How well do first-principles methods describe Mn3WO6 (R-3)?

Volume: calculated: r2SCAN+U 11.95 Å³/atom; r2SCAN+U+rVV10 11.86 Å³/atom; r²SCAN 11.7 Å³/atom; r2SCAN+rVV10 11.57 Å³/atom; HSE 11.89 Å³/atom; r2SCANh 11.75 Å³/atom | expt.: 11.96 Å³/atom (diffraction)